Computed values

| formula | space group | system | functional | remark | result | experiment |
|---|---|---|---|---|---|---|
| HfPtS4 | P2/m, #10 | (100) plane strained biaxially by -2.4% | PBE+D3(BJ) | - | longest S–neighbour distance in the first coordination sphere 2.518 Å; lattice strain perpendicular to the (100) planes 2.014 % | - |
| MoN | P63/mmc | -1% biaxial strain in the (0001) plane | rSCAN | - | density of states at the Fermi level 0.332 states/eV per atom | - |
| Zr3Mg | Pm-3n, #223 | - | SevenNet-0 (machine-learned potential) | - | Hill shear modulus 15.68 GPa; polycrystalline Young's modulus (Hill) 44.02 GPa; c11 116.8 GPa; c12 55.35 GPa; c44 9.65 GPa; Hill-averaged Poisson ratio 0.403 | - |
| cubic tantalum nitride | - | - | PBE | without LO-TO splitting | highest-frequency Γ mode without LO–TO splitting 395 cm⁻¹ | - |
| chalcopyrite AGSe | - | - | r2SCAN | - | lattice parameter a 6.009 Å; lattice parameter c 11.01 Å; ρ 5.604 g/cm3; nearest-neighbor distance averaged over all atoms 2.480 Å | a = 5.989 Å (powder X-ray diffraction), density = 5.71 g/cm³ (single crystal) |
| ordered PbS0.5Te0.5 | R3m, #160 | - | BLYP | - | calculated direct gap Eg,dir 1.296 eV | - |
| Zr2TiS6 | P-3m1, #164 | - | MACE-MPA-0 (machine-learned potential) | - | c44 26.13 GPa | - |
| BiIn3Se2Te4 | - | freestanding sheet | PBE | without LO-TO splitting | highest-frequency Γ mode without LO–TO splitting 190 cm⁻¹ | - |
| zinc selenide (ZnSe) | P6222, #180 | - | PET-OMAD-S+D3(BJ) (machine-learned potential) | - | Hill shear modulus 35.58 GPa; polycrystalline Young's modulus (Hill) 92.48 GPa; Hill-averaged Poisson ratio 0.300; isotropic aggregate VP 4.489 km s⁻¹; vt (polycrystal) 2.401 km s⁻¹; θD from the mean sound velocity 297.0 K | ZnSe (F-43m): shear modulus = 29.1 GPa, longitudinal speed of sound = 4.27 km/s (298 K), transverse speed of sound = 2.46 km/s, Debye temperature = 276 K (calorimetric, T→0 limit from published cryogenic heat capacities); ZnSe (sphalerite, F-43m): Poisson's ratio = 0.28 (CVD material); ZnSe (zincblende, F-43m): Young's modulus = 67 GPa |
| PtPdTe2S2 | Pm | - | r2SCAN+D3(BJ) | - | volume 21.1 Å3/atom | - |
| GeSSe | P-3m1, #164 | - | SCAN | doubtful: it includes the strain energy of another functional's geometry | ΔEf -0.17 eV atom⁻¹ | - |
| CrFeCoCd | F-43m, #216 | - | r2SCAN | doubtful: it includes the strain energy of another functional's geometry | ΔEf 0.39 eV atom⁻¹ | - |
| HfZrSi2 | Cmmm | - | PBE | - | calculated electronic band gap 0.00 eV | - |
| MoCuCo2 | P4/mmm, #123 | using the TaCuCo2 cell parameters | WC | - | near-Fermi-level density of states (DOS, window half-width ≈ 0.2 eV) 1.170 states/eV per atom; average Fermi velocity 2.472 10⁵ m/s; largest single-site spin moment (m_max) 0.000 μB | - |
| Sn2SSe | - | sheet | PBEsol | - | calculated electronic band gap 0.93 eV | - |
| perovskite yttrium chromite | - | collinear AFM, moments changing sign from one (110) plane to the next | PBE | - | ρ 5.651 g/cm3; nearest-neighbor distance averaged over all atoms 2.043 Å | YCrO3 (Pnma): density = 5780 kg/m³, or 5.78 g/cm³ |
| Ta2NbMo2C5 | I4/mmm | - | PET-MAD-S 1.6 (machine-learned potential) | - | ΔEf -0.39 eV atom⁻¹ | - |
| monoclinic lanthanum tantalate | - | +1% uniaxial deformation along [010], cell otherwise fixed | LDA | - | directionally averaged hole effective mass (harmonic mean) 1.820 mₑ; strain energy 0.995 meV atom⁻¹; σ_uniaxial (tensile > 0) 2.846 GPa | - |
| CaSrTi2O6 | Pmm2, #25 | +2.25% uniaxial deformation along [100], cell otherwise fixed | r2SCAN | - | calculated direct gap Eg,dir 2.604 eV | - |
| SnPbSeTe | P4/mmm, #123 | uniaxial [001] strain of +1.5% | PBE | - | strain energy 2.330 meV atom⁻¹; σ_uniaxial (tensile > 0) 1.530 GPa | - |
| WRe3O12 | Pmm2, #25 | - | vdW-DF | - | ΔEf -1.84 eV atom⁻¹ | - |
| InGaSSe | R3m, #160 | uniaxial [11-20] strain of +1.5% | MACE-MPA-0+D3(BJ) (machine-learned potential) | - | volume 26.4 Å3/atom | - |
| Ge3SO6 | Cmcm | at 2 GPa | PBE | - | calculated electronic band gap 2.71 eV | - |
| VSe2 | P-3m1 | - | r2SCAN+rVV10 | - | near-Fermi-level density of states (DOS, window half-width ≈ 0.2 eV) 0.476 states/eV per atom; average Fermi velocity 1.868 10⁵ m/s; DOS spin polarization near EF 82.02 %; largest single-site spin moment (m_max) 1.324 μB | - |